Within BLYP, NbRbS$_{3}$ [Cmc2$_{1}$] (remark: doubtful: it includes the strain energy of another functional's geometry) is found to have a ΔE$_{f}$ of -1.2 eV atom⁻¹. Within HSE06 hybrid DFT, ordered Ti$_{0.5}$Zr$_{0.5}$SnSb [P4mm] is found to have a lowest Γ-point phonon frequency excluding acoustic modes (imaginary reported as negative) of 71.03 cm^-1. Within evGW0@r²SCAN, CsIF6 [R-3] is found to have a theoretical bandgap energy of 7.4 eV. AlGaInSb$_{3}$ [Cmc2$_{1}$] was studied in PET-MAD-S 1.6 (machine-learned potential) (remark: without LO-TO splitting), where its maximum zone-center phonon frequency (no LO-TO splitting) equals 312 cm^-1. ordered Mg$_{0.25}$Cd$_{0.75}$Te [Pmm2] (shear strain of +3.6% between the [001] and [010] directions) was studied in PET-OMat-S (machine-learned potential), where its strain energy E$_{s}$ equals 2.570 meV/atom and its shearing stress (τ) equals 0.652 GPa. wurtzite CdO [P63mc] was studied in AM05, where its average volume per atom equals 16 A^3/atom. Measurements on CdO (Fm-3m) find a volume of 12.95 Å³/atom (diffraction). NbSi$_{5}$C$_{6}$ [P3m1] was studied in PET-OMAD-S (machine-learned potential), where its ΔE$_{f}$ equals -0.1 eV atom⁻¹. Within MACE-MPA-0 (machine-learned potential), MoVP$_{2}$ [P-3m1] is found to have a bulk modulus B$_{0}$ of 229 GPa.